Calculated properties

Formula & Space group & System & Functional & Volume [Å³/atom] & expt. \\
\hline
C13H11Br2N2Sb & Cm & at 4 GPa & DFT (PBEsol) & 10.0 & C13H11Br2N2Sb (Cm) at ambient pressure: volume 12.23 Å³/atom (120 K, diffraction) \\
trigonal ordered Ga$_{0.875}$Al$_{0.125}$Te$_{0.375}$Se$_{0.625}$ & P3m1 & at 8 GPa & PET-OMAD-S+D3(BJ) (machine-learned potential) & 21.5 & - \\
6R-tantalum(IV) selenide & - & at 1.5 GPa & HSE06+D3(BJ) & 19.7 & TaSe2 (P63/mmc) at ambient pressure: volume 21.67 Å³/atom (diffraction) \\
rhombohedral AlAs$_{5}$BGa$_{3}$ & R3m & - & HSE06 hybrid DFT & 21.1 & - \\
cubic dimagnesium germanide & - & - & DFT-LDA & 20.7 & - \\
Sr4In3AuN4 & I4mm & +1.5% biaxial strain in the (001) plane & DFT (PBEsol) & 20.0 & - \\
tetragonal CGa$_{2}$Sc$_{4}$ & I4/mmm & - & SevenNet-0 (machine-learned potential) & 20.1 & - \\
tetragonal CoIn$_{8}$La$_{2}$ & P4/mmm & - & PET-OMat-S (machine-learned potential) & 25.3 & - \\
tetragonal AuMgPd$_{2}$ & P4$_{2}$/mmc & - & r2SCAN meta-GGA & 15.9 & - \\
C20H20S2 & P-1 & at 2 GPa & r2SCAN+D3(BJ) & 8.3 & C20H20S2 (P-1) at ambient pressure: volume 10.03 Å³/atom (300 K, diffraction) \\
triclinic AlC$_{4}$F$_{2}$O$_{2}$ & P$\bar{1}$ & - & DFT (PBEsol) & 13.7 & - \\
tetragonal CoIr$_{9}$Ru$_{2}$ & P4/mmm & at 4.5 GPa & DFT (PBEsol) & 13.5 & - \\